Calculated properties

In$_{2}$SbBr (space group P$\bar{6}$m2)
functional: rev-vdW-DF2
density of electronic states g(E) within roughly 0.2 eV on either side of the Fermi level: 0.291 states/eV per atom

AgCuSnSe3 (space group Cm)
functional: PBE+D3
remark: doubtful
density of electronic states g(E) within roughly 0.2 eV on either side of the Fermi level: 0.105 states/eV per atom

TiTaC$_{2}$ (space group R$\bar{3}$m)
functional: r2SCAN
density of electronic states g(E) within roughly 0.2 eV on either side of the Fermi level: 0.277 states/eV per atom

TaMoSe$_{4}$ (space group P2/m)
functional: rev-vdW-DF2
density of electronic states g(E) within roughly 0.2 eV on either side of the Fermi level: 0.535 states/eV per atom

B2 RuAl (space group Pm-3m), +2% biaxial strain in the (001) plane
functional: revPBE
density of electronic states g(E) within roughly 0.2 eV on either side of the Fermi level: 0.802 states/eV per atom
average electron speed at the Fermi level: 5.461 10⁵ m/s

CoNiB$_{2}$ (space group Amm2), -1.5% biaxial strain in the (001) plane
functional: BLYP
density of electronic states g(E) within roughly 0.2 eV on either side of the Fermi level: 0.492 states/eV per atom
average electron speed at the Fermi level: 3.538 10⁵ m/s

HfTa$_{3}$C$_{4}$ (space group Pm$\bar{3}$m), on the lattice of Ta3NbC4
functional: PBE
density of electronic states g(E) within roughly 0.2 eV on either side of the Fermi level: 0.279 states/eV per atom

CaPd$_{2}$Ge$_{2}$ (space group I4/mmm)
functional: PBE
density of electronic states g(E) within roughly 0.2 eV on either side of the Fermi level: 0.512 states/eV per atom

AgHgIn$_{6}$ (space group P$\bar{6}$m2), -1.5% biaxial strain in the (0001) plane, other dimensions held
functional: PBEsol
density of electronic states g(E) within roughly 0.2 eV on either side of the Fermi level: 0.396 states/eV per atom
strain energy per atom: 4.370 meV atom⁻¹
average in-plane stress (tensile positive): -1.784 GPa

NiPt (space group R$\bar{3}$m)
functional: PBEsol
density of electronic states g(E) within roughly 0.2 eV on either side of the Fermi level: 1.559 states/eV per atom
average electron speed at the Fermi level: 3.175 10⁵ m/s
DOS spin polarization near E$_{F}$: -69.13 %
maximum local spin moment: 0.812 Bohr magnetons
observed: Ni0.5Pt0.5 (alloy, Fm-3m): ordered moment = 0.28 μB (for Ni, magnetic diffuse neutron scattering)

CsCl-type RuSi, -4.5% uniaxial strain along [001], other dimensions held
functional: WC
remark: doubtful
density of electronic states g(E) within roughly 0.2 eV on either side of the Fermi level: 0.112 states/eV per atom

Ir
functional: PBEsol
density of electronic states g(E) within roughly 0.2 eV on either side of the Fermi level: 0.958 states/eV per atom
average electron speed at the Fermi level: 7.604 10⁵ m/s
direction-averaged ω$_{p}$: 10.44 eV
product of resistivity and electron mean free path, averaged over directions: 3.741 10⁻¹⁶ Ω m²
observed: Ir (Fm-3m): product of resistivity and mean free path = 3.8 10⁻¹⁶ Ω m² (film, 295 K, by Fuchs' model, Fuchs-Sondheimer fit of resistivity against thickness)

La$_{2}$RuVO$_{6}$ (space group P4/mmm)
functional: vdW-DF-cx
density of electronic states g(E) within roughly 0.2 eV on either side of the Fermi level: 0.488 states/eV per atom
DOS spin polarization near E$_{F}$: 58.78 %
maximum local spin moment: 1.138 Bohr magnetons

VMoCo$_{2}$Si$_{2}$ (space group P$\bar{4}$m2)
functional: LAK
remark: doubtful
density of electronic states g(E) within roughly 0.2 eV on either side of the Fermi level: 0.951 states/eV per atom

Pb$_{2}$HfTaO$_{6}$ (space group P4/mmm)
functional: PBEsol
density of electronic states g(E) within roughly 0.2 eV on either side of the Fermi level: 0.358 states/eV per atom

Sn$_{3}$Si (space group P$\bar{6}$m2)
functional: r2SCAN
density of electronic states g(E) within roughly 0.2 eV on either side of the Fermi level: 0.083 states/eV per atom